Formula & Space group & System & Functional & Remark & Volume [Å3/atom] & measured \\
\hline
AgPdSi2 & Cmcm & - & optB88-vdW & - & 16.9 & - \\
NbIrGe & Pnma & +1.5% equibiaxial strain in (001) & MACE-MPA-0 (machine-learned potential) & - & 16.0 & unstrained NbIrGe (Pnma): volume 15.52 Å³/atom (diffraction) \\
Hf2CrCN2 & I4/mmm & - & MACE-MPA-0 (machine-learned potential) & not the ground state & 10.8 & - \\
HfSn3Se8 & P-3m1 & -3.6% biaxial strain in the (0001) plane & PBE+D3(BJ) & - & 24.3 & - \\
KLiSe & P4/nmm & -0.8% [100] uniaxial strain & r2SCAN+D3(BJ) & - & 23.5 & unstrained KLiSe (P4/nmm): volume 24.62 Å³/atom (diffraction) \\
MgCu3O4 & Cm & external pressure of 5 GPa & revPBE & - & 11.8 & - \\
Ca2ZrTiO6 & P4/mmm & - & rigid-ion Morse (force field) & - & 12.7 & - \\
LaMnGa2 & P4/mmm & +2.4% biaxial strain in the (001) plane & PBEsol & - & 19.5 & - \\
VFeC & P3m1 & +0.8% [0001] uniaxial strain & MACE-MPA-0 (machine-learned potential) & - & 10.0 & - \\
NbW2ReS8 & Pmm2 & -0.8% equibiaxial strain in (010) & rev-vdW-DF2 & - & 17.6 & - \\
elemental bismuth-IV & - & +1% equibiaxial strain in (100) & PBEsol & - & 31.1 & unstrained Bi (R-3m): volume 35.07 Å³/atom (78 K, diffraction) \\
2H-stannic sulfide & - & -0.8% equibiaxial strain in (0001) & MACE-MPA-0+D3(BJ) (machine-learned potential) & - & 22.0 & - \\